Computed values

PBE0, of the electrons alone, at long wavelengths predicts that CsPbLaF6 (space group I4mm) has a n_max − n_min of 0.034 and a refraction index of 1.567.
r2SCAN, of the electrons alone, at long wavelengths predicts that ordered In0.875Al0.125As (space group F-43m) has a n_max − n_min of 0.000 and a refraction index of 3.460.
HSEsol, of the electrons alone, at long wavelengths predicts that Cd2Zn2Te3Se (space group C2) has a n_max − n_min of 0.022 and a refraction index of 2.670.
r2SCANh, of the electrons alone, at long wavelengths predicts that kuksite (Pb3Zn3(TeO6)(PO4)2) has a n_max − n_min of 0.019 and a refraction index of 1.888. In the lab, Pb3Zn3(TeO6)(PO4)2 (kuksite, Cmmm) shows a refractive index of 1.971 (at 589 nm, least principal value).
HSE06, of the electrons alone, at long wavelengths predicts that BaAl2O(BO3)2 (space group R32) has a n_max − n_min of 0.072 and a refraction index of 1.531.
HSE06, of the electrons alone, at long wavelengths predicts that Al2Si2O7 (space group C2/m) has a n_max − n_min of 0.046 and a refraction index of 1.689. In experiments on Al2Si2O7 (high-pressure phase), the refractive index is 1.757 (at 589 nm, mean index, synthesised above about 100 kbar, possible OH content).
PBEsol+U, on the structure from r2SCAN, of the electrons alone, at long wavelengths predicts that Cd2InMo3Se8 (space group R-3m) has a n_max − n_min of 0.051 and a refraction index of 3.049.
r2SCANh, of the electrons alone, at long wavelengths predicts that zircon-type yttrium vanadate has a n_max − n_min of 0.179 and a refraction index of 1.951. When it is measured, the size of the birefringence is 0.2225 (single crystal, at 633 nm, 298 K) and the refractive index is 2.1 (tetragonal, single crystal, average index).
r2SCAN, of the electrons alone, at long wavelengths predicts that Cu2ZnGeTeS3 (space group P1) has a n_max − n_min of 0.065 and a refraction index of 3.130.
HSE06, of the electrons alone, at long wavelengths gives M'-yttrium orthotantalate (space group P2/c) a n_max − n_min of 0.083 and a refraction index of 2.017.
HSE06, of the electrons alone, at long wavelengths predicts that TiSn7O16 (space group Immm) has a n_max − n_min of 0.122 and a refraction index of 2.025.
r2SCANh, of the electrons alone, at long wavelengths gives Mg2Ge3O8 (space group C2/m) a n_max − n_min of 0.136 and a refraction index of 1.784.
r2SCAN, of the electrons alone, at long wavelengths gives ZnIn2SnP4 (space group I-4) a n_max − n_min of 0.006 and a refraction index of 3.185.
HSE06, of the electrons alone, at long wavelengths gives CaNdAlO4 (space group I4mm) a n_max − n_min of 0.020 and a refraction index of 1.939. In experiments on CaNdAlO4 (I4/mmm), the refractive index is 1.962 (at 589 nm, middle principal value).
HSE06, on the structure from r2SCAN+U, of the electrons alone, at long wavelengths predicts that ilmenite nickel titanium trioxide (space group R-3) has a n_max − n_min of 0.151 and a refraction index of 2.269.
r2SCAN, of the electrons alone, at long wavelengths predicts that ordered Hg0.25Zn0.75Te (space group Pmn21) has a n_max − n_min of 0.040 and a refraction index of 2.925.
PBE0, of the electrons alone, at long wavelengths predicts that ZnHfO3 (space group R-3c) has a n_max − n_min of 0.040 and a refraction index of 2.018.
r2SCAN, of the electrons alone, at long wavelengths gives AlSiCN (space group P3m1) a n_max − n_min of 0.005 and a refraction index of 2.314.
r2SCAN+U, of the electrons alone, at long wavelengths predicts that γ-calcium orthosilicate has a n_max − n_min of 0.018 and a refraction index of 1.680. In the lab, it shows a size of the birefringence of 0.012 (γ) and a refractive index of 1.654 (powder, at 589 nm, greatest principal value, petrographic microscope).
HSE06, of the electrons alone, at long wavelengths predicts that Al2GeTe (space group I-42d) has a n_max − n_min of 0.021 and a refraction index of 3.143.
r2SCAN, of the electrons alone, at long wavelengths predicts that Zn2TaN3 (space group Cmc21) has a n_max − n_min of 0.061 and a refraction index of 2.523.
PBE0, of the electrons alone, at long wavelengths predicts that Na2ZrF6 (sodium hexafluorozirconate(IV)) (space group P21/c) has a n_max − n_min of 0.014 and a refraction index of 1.410.
HSEsol, of the electrons alone, at long wavelengths predicts that ordered Cd0.75Zn0.25Te (space group P-43m) has a n_max − n_min of 0.000 and a refraction index of 2.702.
r2SCAN, of the electrons alone, at long wavelengths predicts that La2GaAlO6 (space group R-3) has a n_max − n_min of 0.034 and a refraction index of 2.117.